First-principles data

Task: estimate the revPBE+D3 result for La₅Ge₃ (P6₃/mcm).
Answer: net spin moment 0.00 μB per atom

Task: estimate the LAK result for MnFe₂Si (Fm3̄m).
Answer: net spin moment 2.29 μB per atom
When it is measured, the saturation moment per atom is 0.4625 μB (2 K, spontaneous magnetization).

Q: What does DFT (LDA) give for BaMnF₄ (barium manganese fluoride) (Cmc2₁) (remark: in its own antiferromagnetic order)?
A: The net spin moment is 0.00 μB per atom.

Q: What does HSEsol give for MnGeP₂ (manganese germanium diphosphide) (I4̄2d) (remark: in its own antiferromagnetic order)?
A: The net spin moment is 0.00 μB per atom.

Q: What does RPBE give for spinel zinc chromite (remark: in its own antiferromagnetic order)?
A: The net spin moment is 0.00 μB per atom.

Q: What does HSEsol give for chalcopyrite manganese germanium diarsenide (remark: in its own antiferromagnetic order)?
A: The net spin moment is 0.00 μB per atom.

Q: What does DFT-PBEsol give for 3R-cuprous chromite (remark: in its own antiferromagnetic order)?
A: The net spin moment is 0.00 μB per atom.

Q: What does DFT-PBE give for B2 zirconium cobalt (Pm3̄m) (remark: in its own antiferromagnetic order)?
A: The net spin moment is 0.00 μB per atom.

Q: What does PBE0 give for NiCr2O4 (Fd-3m) (remark: in its own antiferromagnetic order)?
A: The net spin moment is 0.00 μB per atom.
When NiCr2O4 (Fd-3m) is measured, the saturation moment per atom is 0.0471 μB (spinel).

Q: What does BEEF-vdW give for V₄AlS₈ (F4̄3m)?
A: The net spin moment is 0.38 μB per atom.

Task: estimate the r2SCAN+D4 result for NiSO₄ (nickel sulfate) (Cmcm) (remark: in its own antiferromagnetic order).
Answer: net spin moment 0.00 μB per atom

Q: What does PBE+D3 give for δ-titanium hydride?
A: The net spin moment is 0.00 μB per atom.